Calculations on the Cu1 Ir1 Te4(001) surface [P2$_{1}$/c, no. 14] with r²SCAN+rVV10 yield a surface energy γ of 0.70 J/m².
Calculations on O6 Sn1 Ta2 [P-1, no. 2] with r2SCAN meta-GGA yield a formation energy of -2.65 eV/atom.
Calculations on Au3 Pd1 Y2 [P4mm, no. 99] with DFT-LDA yield a magnetic moment per atom of 0.00 Bohr magnetons per atom.
Calculations on Be4 Se5 Zn1 [C2, no. 5] with r2SCAN meta-GGA yield an optical dielectric constant calculated with r2SCAN of 5.75.
Calculations on TlSbSi2S6 [C2/c] with a fit to the RPA's screening (on r²SCAN's bands) yield an inverse screening radius of 1.17 Å⁻¹.
With HSE06 hybrid DFT, we obtain for Pb2ZnSeF4 [Pmn21] a calculated min. direct gap of 3.15 eV and a calculated band gap in the presence of spin-orbit coupling of 3.00 eV.
With band alignment (HSE06, as a correction to r²SCAN+rVV10), we obtain for the I2 Na2 Sr1 Te1(010) surface [Ibam, no. 72] (against: InP) an E$_{CBM}$ − E$_{CBM}$(InP) for the most stable facet in HSE06 of 2.46 eV, a HSE06 valence band offset (hole barrier) from InP at the most stable surface of -0.26 eV and a lower of the HSE06 electron and hole injection barriers from InP of -0.26 eV.
With r2SCAN meta-GGA, we obtain for the Al2 Li1 Ni1(11-20) surface [P6$_{3}$/mmc, no. 194] (non-spin-polarized) a WF of 4.01 eV.
With r2SCAN meta-GGA, we obtain for B1 Co3 Ge3 Ni2 [P6$_{3}$/mcm, no. 193] a volume of 11.2 Å³ per atom.
Calculations on Al2 Ge1 In6 N10 Zn1 [P1, no. 1] with r2SCAN meta-GGA yield a magnetic moment per atom of 0.00 Bohr magnetons per atom.
Calculations on Ir1 La1 O1 [Cmcm, no. 63] with r2SCAN meta-GGA yield a magnetic moment per atom of 0.00 Bohr magnetons per atom.
Calculations on Ni2GaSn [P21] with r²SCAN+rVV10 yield a magnetic moment per atom of 0.00 Bohr magnetons per atom.
With HSE06 hybrid DFT, we obtain for Cl1 F2 In1 [Cmcm, no. 63] a calculated electronic band gap of 3.34 eV.
Calculations on Ag1 Br3 Ga1 H2 Si3 [P-1, no. 2] with derived from a search for surface states (r²SCAN) yield a bulk bandgap retention at the surface with a semilocal functional of 100 %.
With r²SCAN+rVV10, we obtain for a neutral vacant O site in beta-lithium orthovanadate (under oxygen-rich conditions) a formation energy of 5.75 eV.
Calculations on BaTi2O5 [C2] with derived from the study of a defect (r²SCAN, against HSE06's band edges), and from the study of self-trapping (r²SCAN, with the carrier's self-interaction removed) yield a ΔE for replacing h⁺ with H⁺ of -1.41 eV.
With the study of adsorption in BEEF-vdW (on RPBE's structures), we obtain for the ordered Zr$_{3}$Si$_{2}$Se$_{0.25}$S$_{0.75}$(001) surface [P2$_{1}$/m, no. 11] a BEEF-vdW error estimate for E$_{ads}$(O) of 0.33 eV.
Calculations on silver carbonate [P2$_{1}$/m, no. 11] with derived from HSE06, and from the study of doping limits (r²SCAN, against HSE06's band edges) yield a Fermi energy range ΔE$_{F}$ between the two doping limits of 2.17 eV.
Calculations on Mg3 Ni5 Pt1 [P6$_{3}$22, no. 182] with r2SCAN meta-GGA yield a G of 60 GPa and a Young's modulus of elasticity of 159 GPa.
Calculations on Ba2 F1 Ga1 O5 Zr1 [P4mm, no. 99] with HSE06 hybrid DFT yield a formation energy of -3.01 eV/atom.
Calculations on ordered Hg$_{0.0625}$Cd$_{0.9375}$GeN$_{2}$ [P1, no. 1] with r²SCANh yield a calculated band gap in the presence of spin-orbit coupling of 2.04 eV, a calculated density of 6.96 g/cc and an E$_{compound}$ − E$_{competing}$ phases of 24 meV/atom.
Calculations on the Ga1 Sb1 Sn2(001) surface [I-42d, no. 122] with RPBE (remark: relaxed again to a volume 10% larger than its try's) yield a DFT-RPBE adsorption energy E$_{ads}$ of O of 0.15 eV, a CO adsorption energy (RPBE) of -0.20 eV and an E$_{ads}$(O) − E$_{ads}$(CO) (RPBE) of 0.35 eV.
Calculations on Ga1 N1 O1 Zn1 [Pmn2$_{1}$, no. 31] with HSE06 hybrid DFT yield a volume of 11.6 Å³ per atom.
Calculations on the (001) surface of CoNi [Pmma] with r2SCAN meta-GGA yield a WF of 4.82 eV.
Calculations on Bi18 K1 La4 Ti12 [C2/m, no. 12] with r²SCAN+rVV10 (remark: the magnetic order is undecided) yield a maximum local moment m$_{max}$ of 0.08 μB, a saturation magnetization of 0.01 T and an unsigned degree of spin polarisation at E$_{F}$ of 1 %.
With r2SCAN meta-GGA, we obtain for N3 Nb4 Pt2 [R-3m, no. 166] a volume of 12.6 Å³ per atom.
Calculations on C3 Ga2 Ge4 Ti4 V2 [C2/c, no. 15] with DFT (PBEsol) yield a calculated density of 6.16 g/cc, an E$_{compound}$ − E$_{competing}$ phases of 22 meV/atom and a D(E$_{F}$) of 0.30 per eV per atom.
Calculations on the (101) surface of La2O3 [P42/nmc] with r2SCAN meta-GGA (remark: on (101), nearest to La and O) yield a r2SCAN H$_{2}$(g) dissociative chemisorption barrier of 0.24 eV, a r2SCAN E$_{act}$ for H$_{2}$_ads dissociation of 0.34 eV and a transition-state energy E$_{TS}$ for dissociative adsorption of H$_{2}$ (r²SCAN) of 0.24 eV.
Calculations on the Si2 Ti1 Zr2(310) surface [P4/mbm, no. 127] with r2SCAN meta-GGA yield a surface energy γ of 2.11 J/m².
With r2SCAN meta-GGA, we obtain for Ag1 Au11 Cu10 Pd2 [P-4m2, no. 115] a bulk modulus K of 157 GPa.
With r²SCAN+U, we obtain for Ba16LaCu7TaTe7O48 [Cmmm] a calculated electronic band gap of 0.75 eV.
Experimentally, SrBiO3 (P21/c) has a volume of 15.38 Å³/atom (diffraction). Calculations on monoclinic SrBiO$_{3}$ with r2SCAN meta-GGA yield a volume of 15.5 Å³ per atom.